Computed values

Q: What does HSE06 give for TlCoF6 (space group Fm-3m)?
A: The magnetization M is 0.0 μB/atom.

Q: What does r2SCAN+rVV10 give for Fr2CdPbPo4 (space group C2)?
A: The magnetization M is 0.0 μB/atom.

Q: What does r2SCAN give for Y12Co6Pb (space group Im-3)?
A: The formation energy is -0.2 eV/atom.

Q: What does r2SCAN give for Mg3Be4Ti2N6 (space group I4/mmm)?
A: The formation energy is -1.1 eV/atom.

Q: What does r2SCAN+U give for Mn2CrVO8 (space group Immm)?
A: The density ρ is 4.95 g/cc.

Task: estimate the r2SCAN result for RbLiMgI4 (space group I222).
Answer: magnetization M 0.0 μB/atom

Task: estimate the PBE result for Zr2N2Te (space group P-3m1).
Answer: density ρ 6.64 g/cc, formation energy ΔEcp relative to the most competing phases -28 meV per atom, cohesive energy of the solid 6.49 eV/atom and electronic DOS g(EF) 0.14 per eV per atom

Q: What does r2SCAN, for its lowest face give for CsRbO (space group F-43m)?
A: The E_surf is 0.17 J/m2.

Task: estimate the r2SCAN+U+rVV10 result for MnCr2I6 (space group Pnnm).
Answer: computed band-gap energy 1.2 eV

Q: What does r2SCAN+rVV10 give for PdCl2 (palladium chloride) (space group C2/m)?
A: The density ρ is 4.29 g/cc, the formation energy ΔEcp relative to the most competing phases is 41 meV per atom and the cohesive energy of the solid is 3.03 eV/atom.
In experiments on PdCl2 (phase not stated), the density is 4 g/cm³ (291 K) and the cohesive energy is 2.83 eV per atom (heats of formation).

Task: estimate the r2SCAN+rVV10 result for KCaBi (space group P4/nmm).
Answer: density ρ 3.99 g/cc, formation energy ΔEcp relative to the most competing phases 9 meV per atom and cohesive energy of the solid 2.76 eV/atom

Task: estimate the PBE0 result for SrLa2Ga2O7 (space group I4mm).
Answer: computed minimum direct band gap 5.72 eV, density ρ 6.79 g/cc and formation energy ΔEcp relative to the most competing phases 57 meV per atom

Q: What does r2SCAN give for ScFeSi (space group Pnma)?
A: The magnetization M is 0.0 μB/atom.

Q: What does PBE give for ramsdellite manganese dioxide (space group Pnma)?
A: The formation energy is -1.7 eV/atom.
When it is measured, the formation enthalpy is -520.1 kJ/mol (orthorhombic, 298 K).

Task: estimate the r2SCAN result for KMn2Se2 (space group Fmmm).
Answer: maximum magnetic moment on an individual atom 3.77 μB, saturation magnetic polarisation Js 0.00 T, modulus of the electron spin polarization P(EF) 0.0 % and energy by which FM order is favored over the best competing order -149.3 meV per magnetic atom

Task: estimate the r2SCAN result for PaCoAsH2 (space group P-6m2).
Answer: atomic volume 12 A^3/atom

Q: What does r2SCAN0 give for Li2MgF4 (space group P4122)?
A: The formation energy is -3.5 eV/atom.

Task: estimate the r2SCAN+rVV10 result for MnP-type vanadium monosulfide (spin polarization neglected).
Answer: density ρ 5.15 g/cc, cohesive energy of the solid 5.09 eV/atom and electronic DOS g(EF) 0.887 per eV per atom
As measured, VS (hexagonal, P63/mmc) has a density of 4.89 g/cm³ (theoretical density).

Q: What does PBE give for LuNiSi2 (space group Cmcm)?
A: The atomic volume is 16 A^3/atom.

Q: What does r2SCAN give for Fe7RhH (space group Cm)?
A: The maximum magnetic moment on an individual atom is 3.00 μB, the saturation magnetic polarisation Js is 2.31 T, the modulus of the electron spin polarization P(EF) is 10 % and the energy by which FM order is favored over the best competing order is 151 meV per magnetic atom.

Q: What does PBE force theorem, Monte Carlo give for L10 FeNi (transition: Curie)?
A: The Curie temperature from the magnetic force theorem is 1297 K.
Experiment gives FeNi (Fm-3m) a Curie temperature of 480 °C.

Q: What does PBE give for hexagonal magnesium diboride?
A: The computed band-gap energy is 0.0 eV.
In experiments on it, the band gap is 0 eV (a metal, no gap).

Task: estimate the PBE result for ferroelectric LN.
Answer: formation energy -2.6 eV/atom
When it is measured, the formation enthalpy is -1338 kJ/mol.

Q: What does r2SCAN+U give for NaScCrF6 (space group Pc)?
A: The atomic volume is 13 A^3/atom.

Task: estimate the PBE result for Ta3W2Co3B (space group P6_3/mcm).
Answer: density ρ 14.70 g/cc, formation energy ΔEcp relative to the most competing phases 100 meV per atom, cohesive energy of the solid 7.18 eV/atom and electronic DOS g(EF) 1.01 per eV per atom

Task: estimate the r2SCAN+rVV10 result for MnGeI (space group P-3m1).
Answer: formation energy -0.2 eV/atom

Q: What does PBE give for CsTaBr6 (cesium hexabromotantalate(V)) (space group R-3)?
A: The formation energy is -1.2 eV/atom.

Q: What does r2SCAN+U give for Sr2TiReO6 (space group P4/mmm)?
A: The computed minimum direct band gap is 0.85 eV.

Q: What does DD-r2SCANH with spin-orbit coupling give for Mg3Nb6O11 (space group P-3m1)?
A: The computed band-gap energy is 1.4 eV.

Task: estimate the r2SCAN result for LiAcSi (space group P63/mmc).
Answer: atomic volume 26 A^3/atom

Task: estimate the r2SCAN result for NaFeF4 (sodium tetrafluoroferrate) (space group Cmc2_1).
Answer: density ρ 3.21 g/cc, formation energy ΔEcp relative to the most competing phases 6 meV per atom and cohesive energy of the solid 4.31 eV/atom
As measured, NaFeF4 (NaNbO2F2 type, P21/c) has a density of 3.28 g/cm³ (single crystal, measured density).

Q: What does r2SCAN give for SrCaCuH6 (space group P4/nmm)?
A: The density ρ is 3.46 g/cc, the formation energy ΔEcp relative to the most competing phases is 107 meV per atom, the cohesive energy of the solid is 2.77 eV/atom and the electronic DOS g(EF) is 0.31 per eV per atom.